Calculated properties

* ZnInAl₃As₄Se [P1]: HSE06 calculated bandgap 1.90 eV
* MgCdSn₂P₄ [I4̄]: DD-r²SCANH with spin-orbit coupling calculated bandgap 1.87 eV
* KLiTe [P4/nmm]: HSE06 calculated bandgap 3.28 eV
* BaSr3SnS5 [P1]: TASK calculated bandgap 3.14 eV
* calcium ferrite-type strontium scandate: r2SCAN calculated bandgap 4.01 eV
* GaAlO3 [Cc]: HSE06 calculated bandgap 5.17 eV [experiment: GaAlO3 (alloy, R-3c): band gap = 6.45 eV (film, XPS energy-loss onset)]
* K2Hg2Sb2Te5Se [Pmn21]: r2SCAN calculated bandgap 1.09 eV
* VW₆O₁₂ [R3̄]: r²SCANh calculated bandgap 0.92 eV